First-principles data

Q: What does HSE06+D3(BJ) give for C26H10N4 (P-1) (at 2 GPa) (remark: doubtful: differences from other cells or methods may come from unequal k-meshes, smearings or other settings)?
A: The theoretical band gap is 0.89 eV.

Task: estimate the HISS result for Ti6NiAs2 (P-62m).
Answer: theoretical band gap 0.00 eV

Task: estimate the LDA result for Mn4SiC2As (P-6m2) (remark: not the ground state).
Answer: theoretical band gap 0.00 eV

Q: What does HSE06 give for Al5SiTe4 (I4/m) (constrained to the Sc5SiTe4 lattice)?
A: The theoretical band gap is 0.00 eV.

Task: estimate the LDA result for YTaN2O (P4mm).
Answer: theoretical band gap 1.30 eV
Experimentally, YTaN2O (alloy, Pnma) has a band gap of 2.1 eV (diffuse reflectance).

Q: What does GW (G₀W₀@r2SCAN) give for Pb4SnSe2Te3 (R-3m) (+2.25% biaxial (0001) strain at constant perpendicular cell length)?
A: The theoretical band gap is 0.63 eV.

Q: What does GGA-PBEsol give for Mg2CdPbSeTe3 (Pm)?
A: The theoretical band gap is 1.12 eV.

Task: estimate the GW (G₀W₀@PBE) result for Na3TaF8 (C2/c) (+2% biaxial strain in the (100) plane).
Answer: theoretical band gap 9.02 eV